Calculated properties

Experiment gives NaO (P-62m) a volume of 12.40 Å³/atom (diffraction).
Task: estimate the DFT (PBEsol) result for NaO [P42/mmc].
Answer: V/N 16 Å^3/atom

Q: What does DFT (PBEsol) give for rhombohedral BF2NaO3Zn2 [R32] (pressurized to 5 GPa)?
A: The V/N is 11 Å^3/atom.